Na3Co(BO3)2 (P-1) / r2SCAN meta-GGA / formation energy per atom: -2.1 eV per atom
CsCuS2 (cesium copper sulfide) (Immm) / r2SCAN meta-GGA / formation energy per atom: -0.6 eV per atom
Tl2PbO2 (thallium lead oxide) (P-3m1) / DFT (PBEsol) / formation energy per atom: -0.7 eV per atom
Li2HgSiO4 (I-42m) / r2SCAN meta-GGA / formation energy per atom: -2.1 eV per atom
CsScSnO4 (C2/m) / r2SCAN meta-GGA / formation energy per atom: -2.5 eV per atom
AsCl6Cs2Tl (Fm-3m) / r2SCAN+rVV10 / formation energy per atom: -1.6 eV per atom
C16 FeZr2 / r2SCAN meta-GGA / formation energy per atom: 0.0 eV per atom
CsTlY2Se4 (P2/m) / r2SCAN+rVV10 / formation energy per atom: -1.8 eV per atom
MnF3 (C2/c) / r2SCAN+U / formation energy per atom: -2.8 eV per atom; vs experimental value: formation enthalpy -256 kcal/mol, or -2.78 eV/atom (298 K, mass spectrometry and calorimetry)
B2 zirconium cobalt / r2SCAN meta-GGA / formation energy per atom: -0.3 eV per atom; vs experimental value: formation enthalpy -71.6 kJ/mol, or -0.371 eV/atom (298 K, direct synthesis calorimetry)
CaFe2O5 (calcium iron oxide) (Pmmn) / r2SCAN meta-GGA / formation energy per atom: -1.9 eV per atom
NaAgMnTe2 (sodium silver manganese telluride) (Fdd2) / r2SCAN meta-GGA / formation energy per atom: -0.6 eV per atom
Ni2GaSi3 (nickel gallium silicide) (P-4m2) / r2SCAN meta-GGA / formation energy per atom: -0.4 eV per atom
Na5AuAs2 (P63/mmc) / r2SCAN meta-GGA / formation energy per atom: -0.6 eV per atom
LiSO3F (lithium fluorosulfonate) (P63) / r2SCAN meta-GGA / formation energy per atom: -1.9 eV per atom
HBO2 (metaboric acid) (Pc) / r2SCAN+rVV10 / formation energy per atom: -2.0 eV per atom; vs experimental value: HBO2 (III, orthorhombic, Pnma): formation enthalpy -790.86 kJ/mol, or -2.0492 eV/atom (298 K, alternative value)